First-principles data

crystal	symmetry	case	theory	result	experiment
tetragonal CoRuScZr	P4mm	-2.4% biaxial strain in the (100) plane	optPBE-vdW	cell volume per atom 15.9 Å^3/atom	-
gray Se	-	-	HSE06+D3(BJ)	theoretical direct gap Eg,dir 1.808 eV	smallest direct gap = 1.95 eV (at an unstated temperature)
PtSeSO8	Cm	+1.6% biaxial strain in the (010) plane	r2SCAN+D3(BJ)	cell volume per atom 13.7 Å^3/atom	-
trigonal Sb₂Sc₃Se	P3̄m1	-	SCAN	formation enthalpy -1.28 eV per atom	-